Calculated properties

Crystal, Symmetry, Case, Functional, Remark, Result, lab value
BaCaTi2O6, Imm2, +2% biaxial strain in the (100) plane, B3LYP, -, calculated direct band gap 4.119 eV, -
L12 Ir₃Sc, #221, -, GGA-PBEsol, -, electronic density of states near the Fermi level (within about 0.2 eV) 1.011 states/eV per atom; average Fermi velocity 4.074 10⁵ m/s, -
Hf₃N₄Zr, #12, uniaxially strained by +3% along [010], GGA-PBEsol, -, calculated E_gap 0.00 eV, -
MoO₆Te, #99, -, GGA-PBEsol, doubtful, unit-cell edge length c 3.847 Å, -
alpha-OPb, -, -, r2SCAN+rVV10, -, elastic tensor component C11 74.68 GPa; elastic tensor component C12 74.81 GPa; elastic tensor component C13 19.11 GPa; elastic tensor component C33 23.69 GPa; elastic tensor component C44 21.63 GPa, -
Hg₂STe, #166, in the Ga₂TeS lattice, SCAN, -, electronic density of states near the Fermi level (within about 0.2 eV) 0.478 states/eV per atom; average Fermi velocity 7.000 10⁵ m/s, -
O₂Sn, #186, -, PBE+D3(BJ), -, heat of formation -1.57 eV per atom, "O2Sn (tetragonal, P42/mnm): formation enthalpy -581 kJ/mol, or -2.01 eV/atom (293 K)"
MoN₅Zr₄, #166, in the Ti₄MoN₅ lattice, GGA-PBEsol, -, mean NN distance 2.102 Å; average distance from the Zr site to its 6 nearest neighbors 2.124 Å, -
InSe, -, "sheet, +2.4% uniaxial strain in its plane, at right angles to a shortest lattice vector, other dimensions held", PET-OMAD-S (machine-learned potential), -, ΔE vs. the undeformed cell 3.064 meV/atom; 2D uniaxial stress σ (positive in tension) 1.155 N/m, -
CdSSeZn, #156, "+2% biaxial strain in (0001), no Poisson relaxation", rSCAN, -, calculated E_gap 1.46 eV, "Cd0.5Zn0.5S0.5Se0.5 (wurtzite, P63mc): band gap 2.43 eV (film, 300 K, optical transmission)"
Al₂BiO₆V, #146, -, GGA-PBE, -, mean atomic volume 10.6 A^3/atom, -
MgO₆Si₂Zn, #8, uniaxially strained by +1% along [010], GGA-PBEsol, -, mean atomic volume 10.2 A^3/atom, -
LaNdO₃, #156, +1% equibiaxial strain in (0001), GGA-PBE, -, perpendicular strain ε_⊥ along the (0001) normal -1.138 %, -
CdS₂Zn, #6, +0.75% equibiaxial strain in (001), PET-OMat-S (machine-learned potential), -, ΔE vs. the undeformed cell 0.889 meV/atom; mean in-plane stress σ_∥ (positive = tensile) 0.814 GPa, -
Fe₃Ge₂MgO₈, #12, -, PBE+U, -, net spin moment 0.00 μB per atom, -
Si₄TiV, #22, -, PET-OMat-S (machine-learned potential), -, G_H 119.5 GPa; E_VRH 286.1 GPa, -
rhombohedral Al₄C₃, -, -1.5% equibiaxial strain in (0001), GGA-PBE, without LO-TO splitting, highest-frequency Γ mode without LO–TO splitting 842 cm⁻¹, "unstrained Al4C3 (R-3m): highest zone-centre phonon 864.4 cm⁻¹ (powder, Raman)"
Al₂HfO₆Sr, #164, -, GGA-PBE, -, mean atomic volume 12.3 A^3/atom, -
LiSi₂Y₂, #127, -, r²SCAN, -, mass per unit volume 3.714 g/cc; mean NN distance 2.703 Å; unit cell dimension a 7.152 Å; unit-cell edge length c 4.212 Å; average distance from the Y site to its 13 nearest neighbors 3.269 Å, "a = 7.105, c = 4.144 Å"
PbSZr, #129, -3% equibiaxial strain in (001), r2SCAN+rVV10, doubtful: it includes the strain energy of another functional's geometry, ΔE vs. the undeformed cell 41.65 meV/atom, -
PtTe₄V, #10, -, GGA-PBE, -, net spin moment 0.27 μB per atom, -
MoS₃SeTa, #156, "+3% biaxial strain in (0001), no Poisson relaxation", PBE+D3(BJ), -, electronic density of states near the Fermi level (within about 0.2 eV) 0.430 states/eV per atom; ΔE vs. the undeformed cell 24.68 meV/atom; mean in-plane stress σ_∥ (positive = tensile) 6.907 GPa, -
AlB3P4, P-6m2, -, r²SCAN, -, effective mass of electrons 0.31 m_0, -
CNTaZr, #160, -, GGA-PBEsol, -, basal-plane ρλ 8.031 10⁻¹⁶ Ω m²; ρλ along the c-axis 12.84 10⁻¹⁶ Ω m², -
AlAs₄GaIn₂, #111, in the In₂GaAlSb₄ lattice, MACE-MPA-0 (machine-learned potential), -, elastic tensor component C44 25.99 GPa; ν_H 0.094; longitudinal sound velocity v_l (polycrystalline) 3.501 km s⁻¹; S-wave velocity of the polycrystalline material 2.343 km s⁻¹; Debye temperature derived from elastic moduli 238.0 K, -
CuF₆MnV, #102, -, r²SCAN, doubtful: the gap is so narrow that the bands may be crossed or inverted, calculated E_gap 0.08 eV, -
Hf₂NbO₆, #164, -, GGA-PBEsol, -, electronic density of states near the Fermi level (within about 0.2 eV) 0.682 states/eV per atom, -
AgCu2In, F-43m, at 6 GPa, LDA, -, electronic density of states near the Fermi level (within about 0.2 eV) 0.262 states/eV per atom; average Fermi velocity 12.99 10⁵ m/s, -
ZrPtS4, P2/m, -1.6% biaxial strain in the (100) plane, PBE+D3(BJ), -, unit cell dimension a 5.699 Å; lattice parameter b 3.551 Å; unit-cell edge length c 5.732 Å; mass per unit volume 5.943 g/cc; mean NN distance 2.443 Å; shortest bond length from Zr to its first coordination sphere 2.536 Å, -
CSi₇, #38, +2.4% equibiaxial strain in (100), GGA-PBEsol, -, calculated E_gap 0.00 eV, -
AuBi₂Tl, #123, -, GGA-PBEsol, "doubtful: the k-mesh, or the interpolation on it, may be too coarse", electronic density of states near the Fermi level (within about 0.2 eV) 0.540 states/eV per atom; average Fermi velocity 7.969 10⁵ m/s, -
In₄SSeTe₂, #156, -, LAK, -, calculated direct band gap 0.765 eV, -